| compound | symmetry | lab value | method | remark | mean atomic volume [Å³ per atom] |
|---|---|---|---|---|---|
| B6P5N | P31m | - | GFN1-xTB (tight binding) | - | 11 |
| cubic MoO3 | - | MoO3 (Pnma): volume 12.69 Å³/atom (diffraction) | DFT-PBE | - | 14 |
| PtPb4 | Ccce | PtPb4 (P4/nbm): volume 26.55 Å³/atom (diffraction) | EAM (force field) | doubtful: it relaxed to a cell whose proportions differ from the given one's by over 8% | 29 |
| Cu | Fm-3m | volume 11.81 Å³/atom (diffraction) | DFT-PBEsol | - | 11 |